First-principles data

crystal, symmetry, case, measured, theory, volume per atom [Å³ per atom]
GeSiCSn, P-4m2, -, -, BEEF-vdW, 18.9
IrCu2Al, F-43m, -, -, DFT (PBEsol), 12.7
Zr2TiVN4, P3m1, -, -, vdW-DF3-opt2, 10.5
Ti6O, P-31m, uniaxially strained by +1% along [11-20], unstrained Ti6O (P-31m): volume = 15.43 Å³/atom (diffraction), HISS, 15.0
Pd3Se2, R32, -, -, TM, 18.4
ZnV2Te4, C2/m, -, -, MACE-MPA-0 (machine-learned potential), 24.6
GaAl2As3, I-4m2, -, -, DFT (PBEsol), 23.0
zinc-blende InSb, F-43m, -, volume = 33.98 Å³/atom (diffraction), PET-MAD-S 1.6 (machine-learned potential), 35.0
Sr2Y2AgAuSe2Te4, Amm2, -, -, SevenNet-0 (machine-learned potential), 29.2
MnPbAl2, I4/mmm, -, -, r2SCAN meta-GGA, 19.0
ScIrGa2, Cmcm, -, -, r2SCAN meta-GGA, 16.7
Hf2TiSe6, R-3, +1.5% biaxial strain in the (0001) plane, -, r2SCAN+D3(BJ), 24.7
B2 PdCu, -, at a pressure of 8 GPa, PdCu (Pm-3m) at ambient pressure: volume = 13.34 Å³/atom (diffraction), HSE06 hybrid DFT, 12.9
HfPd3Au2, Cmmm, -, -, HSE06 hybrid DFT, 16.4
CaYZn2Ge2, P-3m1, -, -, PET-OMat-S (machine-learned potential), 21.4
Lu3ScS3O4, Amm2, -, -, SevenNet-l3i5 (machine-learned potential), 15.6